Calculated properties

trigonal Al2GaBAs4 (P3m1, trigonal) was studied in TPSS, where its volume equals 21.0 Å³ per atom. orthorhombic BiCuCa2 (Immm, orthorhombic) was studied in HISS, where its volume equals 27.3 Å³ per atom. Within PET-MAD-S 1.6 (machine-learned potential), tetragonal Ge2Si (I41/amd, tetragonal) ((110) biaxial strain, ε = -1%) is found to have a volume of 21.6 Å³ per atom. Within PBEsol, TaMo4 (I4/m) (+1.2% biaxial strain in the (001) plane) is found to have a volume of 16.0 Å³ per atom. C15 Laves phase BaPd2 (Fd-3m) was studied in LDA, where its volume equals 19.9 Å³ per atom. tetragonal CuScS2 (P-421m, tetragonal) was studied in HSE06, where its volume equals 17.8 Å³ per atom. As measured, CuScS2 (P3m1) has a volume of 18.40 Å³/atom (diffraction). monoclinic Ca2O2Cl3 (C2/m, monoclinic) was studied in PBEsol, where its volume equals 21.7 Å³ per atom. Within LDA, trigonal MoHfS3Te (P3m1, trigonal) (at 4 gigapascals) is found to have a volume of 18.5 Å³ per atom. rhombohedral AgAuCl6 (R-3, rhombohedral) ((0001) biaxial strain, ε = -0.5%) was studied in r2SCAN, where its volume equals 24.2 Å³ per atom. Within PBEsol, B3 zinc oxide (+1.5% uniaxial deformation along [001]) is found to have a volume of 11.8 Å³ per atom. Experiment gives unstrained ZnO (P63mc) a volume of 11.90 Å³/atom (293 K, diffraction). orthorhombic CoW (Pmma, orthorhombic) ((001) biaxial strain, ε = -0.75%) was studied in r2SCAN+rVV10, where its volume equals 12.5 Å³ per atom. Zr2RhHg (P4/mmm) was studied in PBEsol, where its volume equals 18.9 Å³ per atom. Within TM, rhombohedral ZrYP2 (R-3m, rhombohedral) is found to have a volume of 20.0 Å³ per atom. Within PBEsol, orthorhombic ordered CsPbI2Cl0.5Br0.5 (Amm2, orthorhombic) is found to have a volume of 43.2 Å³ per atom. orthorhombic Pd2Nb (Immm, orthorhombic) (at 6 gigapascals) was studied in TM, where its volume equals 15.0 Å³ per atom. Within PBEsol+D3, cubic BiAgSrBa (F-43m, cubic) (at 4 gigapascals) is found to have a volume of 29.9 Å³ per atom. Within rVV10, rhombohedral TlCaSeBr (R3m, rhombohedral) is found to have a volume of 31.5 Å³ per atom. Within PBEsol, tetragonal SnPdAu (P4/nmm, tetragonal) is found to have a volume of 18.5 Å³ per atom. tetragonal PbMoY (P4/nmm, tetragonal) was studied in PBEsol, where its volume equals 22.5 Å³ per atom. Within r2SCAN+D3(BJ)-ATM+SOC, monoclinic AlScCl6 (C2, monoclinic) is found to have a volume of 24.3 Å³ per atom. rhombohedral ordered GeS0.25Te0.75 (R-3m, rhombohedral) was studied in r2SCAN, where its volume equals 24.8 Å³ per atom. Within r2SCAN, tetragonal Hg2CuBS4 (I-4, tetragonal) is found to have a volume of 19.2 Å³ per atom. Within BEEF-vdW, trigonal ordered SnS1.5Te0.5 (P-3m1, trigonal) ((0001) biaxial strain, ε = +1%) is found to have a volume of 28.5 Å³ per atom. HfNbV2N4 (P3m1) was studied in LDA, where its volume equals 9.5 Å³ per atom. Within MACE-MPA-0+D3(BJ) (machine-learned potential), triclinic SnLiCsBr5Cl (P1, triclinic) is found to have a volume of 36.3 Å³ per atom. Within WC, zinc-blende Si0.5Ge0.5 is found to have a volume of 21.4 Å³ per atom. Within PBEsol, monoclinic Pt2ZnSi2 (C2/m, monoclinic) is found to have a volume of 15.9 Å³ per atom. orthorhombic NbTa2Si (Ama2, orthorhombic) ((010) biaxial strain, ε = -0.5%) was studied in HSE03+SOC, where its volume equals 16.5 Å³ per atom. hexagonal ZnKP (P63/mmc, hexagonal) was studied in LDA, where its volume equals 22.7 Å³ per atom. Experimentally, ZnKP (P63/mmc) has a volume of 24.48 Å³/atom (diffraction). 2H-silicon carbide (P63mc, hexagonal) ((11-20) biaxial strain, ε = +0.75%) was studied in Tersoff (force field), where its volume equals 10.2 Å³ per atom. When unstrained SiC (P63mc) is measured, the volume is 10.34 Å³/atom (diffraction). tetragonal AlAg2Pd2 (I4/mmm, tetragonal) was studied in mBEEF, where its volume equals 15.5 Å³ per atom. tetragonal AgAuCaGe2 (I-4m2, tetragonal) was studied in PET-OMat-S (machine-learned potential), where its volume equals 21.0 Å³ per atom.